Calculated properties

tetragonal ordered Sc0.25In0.25Al0.5N [P-4m2], under biaxial strain of -2.4% in the (100) plane; GGA-PBEsol; mean atomic volume: 12.2 Å3/atom
orthorhombic MgPbSe2 [Pmn21]; GGA-PBEsol; mean atomic volume: 26.2 Å3/atom
tetragonal Ta3Ru [P4/mmm]; r²SCAN; mean atomic volume: 16.9 Å3/atom
Z-phase NbCrN, uniaxial strain ε = +2% along [001]; OFR2; mean atomic volume: 11.1 Å3/atom [measured: unstrained NbCrN (P4/nmm): volume 11.36 Å³/atom (diffraction)]
tetragonal ordered Zr0.5Ti0.5CoCuIn [P-4m2]; HSE12s+SOC; mean atomic volume: 15.7 Å3/atom
Hf2CrPd [Fm-3m]; PET-OMat-S (machine-learned potential); mean atomic volume: 17.2 Å3/atom
monoclinic Ta5Cr [C2/m]; GGA-PBEsol; mean atomic volume: 16.6 Å3/atom
β-KrF2, P = 0.5 GPa; rVV10; mean atomic volume: 19.1 Å3/atom
trigonal KNaTiF6 [P312], under biaxial strain of +3% in the (10-10) plane; r²SCAN; mean atomic volume: 16.9 Å3/atom
tetragonal AgAu5Zn2 [I4/mmm]; SOGGA; mean atomic volume: 15.9 Å3/atom
tetragonal BaCuSn3 [I4mm], under biaxial strain of +1% in the (100) plane; HSE; mean atomic volume: 27.0 Å3/atom
orthorhombic AgCu2AsS4 [Pmn21]; HSE; mean atomic volume: 19.8 Å3/atom
trigonal ordered Cd0.375Hg0.25Zn0.375S [P3m1]; LDA; mean atomic volume: 22.4 Å3/atom
rhombohedral SrMgAgZn [R3m]; MACE-MPA-0 (machine-learned potential); mean atomic volume: 26.6 Å3/atom
CdAlAsSe [R3m]; GGA-PBEsol; mean atomic volume: 25.2 Å3/atom
monoclinic NaLi2Nb3O6 [Cm]; GGA-PBEsol; mean atomic volume: 10.1 Å3/atom
PoCl [C2/m]; rVV10; mean atomic volume: 31.2 Å3/atom
triclinic BaSbO3 [P-1]; SevenNet-l3i5 (machine-learned potential); mean atomic volume: 15.8 Å3/atom
2H-ScCuO2 [P63/mmc], +2% uniaxial strain along [0001]; rigid-ion Morse (force field); mean atomic volume: 12.9 Å3/atom [measured: unstrained ScCuO2 (P63/mmc): volume 12.79 Å³/atom (250 K, diffraction)]
hexagonal CaMg3 [P63/mmc]; PET-OMAD-S (machine-learned potential); mean atomic volume: 26.0 Å3/atom
orthorhombic SrGe4Se5 [Immm]; GGA-PBEsol; mean atomic volume: 23.4 Å3/atom
L12 VPd3, uniaxial strain ε = +2.25% along [111]; MEAM (force field) (remark: not the ground state); mean atomic volume: 14.6 Å3/atom [measured: unstrained VPd3 (I4/mmm): volume 14.34 Å³/atom (diffraction)]
monoclinic ZrNb4 [C2/m]; HSEsol; mean atomic volume: 18.3 Å3/atom
rhombohedral Sr3LaY3O9 [R3]; r²SCAN; mean atomic volume: 16.8 Å3/atom
hcp Zn; r²SCAN; mean atomic volume: 14.1 Å3/atom [measured: volume 15.21 Å³/atom (diffraction)]
Ag2CdGeSeTe3 [Cm], +1% uniaxial strain along [100]; Hartree-Fock; mean atomic volume: 35.1 Å3/atom
CaInLaGa [F-43m]; r²SCAN; mean atomic volume: 27.9 Å3/atom
wurtzite CdSe [P63mc], +0.75% uniaxial strain along [11-20]; r²SCAN; mean atomic volume: 28.9 Å3/atom [measured: unstrained CdSe (P63mc): volume 28.05 Å³/atom (diffraction)]
K2Mg3SnP4 [C222]; r²SCAN; mean atomic volume: 25.8 Å3/atom
orthorhombic Al3SbSe2 [Immm], P = 0.5 GPa; r²SCAN; mean atomic volume: 21.1 Å3/atom
tetragonal HfCoGe2 [P4/nmm]; r²SCAN; mean atomic volume: 15.6 Å3/atom
Ta3W4Nb [Pmm2]; r²SCAN; mean atomic volume: 17.2 Å3/atom